Calculated properties

Measurements on Cd0.5Zn0.5S0.5Se0.5 (wurtzite, P63mc) find a band gap of 2.45 eV (film, 300 K, optical transmission). Within WC, CdZnSSe (Pmm2, #25) is found to have a calculated Eg of 0.72 eV. Within GGA-PBEsol, In2AlAs2Sb (Imm2, #44) (under biaxial strain of +2.4% in the (010) plane) is found to have an E_strain of 10.05 meV per atom and an avg. in-plane stress (+ = tension) of 2.413 GPa. GeZr2O6 (Immm, #71) (at 4 gigapascals) was studied in GGA-PBEsol (remark: doubtful), where its reciprocal of the direction-averaged inverse hole effective mass equals 1.076 m0. Within PET-OMat-S (machine-learned potential), luzonite-type In3GaAs4 (P-43m, #215) (under biaxial strain of +3% in the (001) plane) is found to have an E_strain of 11.04 meV per atom and an avg. in-plane stress (+ = tension) of 2.043 GPa. tetragonal BiOCl (P4/nmm) (+4.5% uniaxial strain along [110]) was studied in MACE-MPA-0+D3(BJ) (machine-learned potential), where its E_strain equals 14.54 meV per atom and its axial stress under uniaxial loading (tensile positive) equals 5.497 GPa. In experiments on unstrained MnCoP (Pnma), the volume is 11.64 Å³/atom (diffraction). Within GGA-PBE, MnCoP (P-62m, #189) (under biaxial strain of +2.4% in the (0001) plane) is found to have a volume of 11.6 A^3/atom. Within LAK, Y2ScAlO6 (P4/mmm) (remark: doubtful: it includes the strain energy of another functional's geometry) is found to have a formation energy per atom of -3.43 eV/atom. Ca6PSbCl6 (P4/mmm, #123) was studied in GGA-PBEsol (remark: without LO-TO splitting), where its ω_max(Γ) equals 323 cm-1. Hf3NbN4 (R-3m) was studied in revTPSS, where its calculated Eg equals 0.00 eV. Measurements on ScN (Fm-3m) find a formation enthalpy of -285 kJ/mol (298 K). h-ScN (P63/mmc) was studied in RPBE, where its formation energy per atom equals -1.92 eV/atom. Within WC, Hf3TiN4 (Pm-3m, #221) is found to have a mean density of states in a window of roughly ±0.2 eV centred on EF of 0.360 states/eV per atom. A two-dimensional structure of BiSbCl6 was studied in HSE, where its E_vac − E_VBM equals 7.74 eV.